We ran hybrid DFT (HSE06) on PbBrCl (Pnma) and found that its calculated E$_g$^dir is 4.43 eV.

When dolomite-type SrSn(BO3)2 (R-3) is calculated with DFT (r2SCAN), the net spin moment is 0.00 Bohr magnetons per atom.

We ran hybrid DFT (HSE06) on BeLaGeH (P3m1) and found that its calculated band gap E$_g$ is 0.94 eV.

When BeCa$_2$N$_2$ (I4/mmm) is calculated with DFT (r2SCAN), the volumetric mass density is 2.69 g cm⁻³, the decomposition energy ΔE$_d$ (compound minus competing phases) is -31 meV per atom and the cohesive energy per atom is 4.65 eV per atom.

When monoclinic Cu2GeS3 (Cc) is calculated with r²SCAN+rVV10, the conduction-band effective mass is 0.16 m0.

When Cu$_2$LiP$_2$ (I4/mmm) (wavelength: 633, thickness: 10) is calculated with DFT-PBE, the reflectivity at 633 nm is 32 %, the plasmonic quality factor −ε$_1$/ε$_2$ at 633 nm is 0.00, the L* is 69, the a* (+ red, − green) is -7, the b* value is -2 and the chroma C* is 8.

When Nb$_2$BiAcO$_8$ (C2) is calculated with DFT (r2SCAN), the ε$_{inf}$ is 5.14, the min ω$_{opt}$(Γ) is 61 cm-1, the highest zone-centre vibrational frequency including the LO shift is 786 cm-1 and the average frequency of the IR-active modes is 85 cm-1.

We ran DFT (r2SCAN) on cubic spinel Zn$_2$GeO$_4$ and found that its mean atomic volume is 10.3 A^3/atom. Experimentally, Zn2GeO4 (R-3) has a volume of 13.41 Å³/atom (diffraction).

We ran r²SCAN+rVV10 on SrGa2IBr5 (P212121) and found that its net spin moment is 0.00 Bohr magnetons per atom.

When SnCl$_2$F$_2$ (I4/mmm) is calculated with DFT (r2SCAN), the Cl EFG V$_{zz}$ is 27.47 10²¹ V/m², the Cl quadrupolar asymmetry parameter η$_Q$ is 0.00, the ν$_{NQR}$(³⁵Cl) is 27.13 MHz and the C$_Q$(³⁵Cl) is 54.27 MHz.

We ran DFT (r2SCAN) on Pd3Tl2S2 (R-3m) and found that its volumetric mass density is 9.30 g cm⁻³, its decomposition energy ΔE$_d$ (compound minus competing phases) is -20 meV per atom, its cohesive energy per atom is 3.62 eV per atom and its Fermi-level density of states is 0.49 per eV per atom.

We ran DFT (r2SCAN) on Li2ThN2 (P-3) and found that its ε$_∞$ (r2SCAN) is 6.31.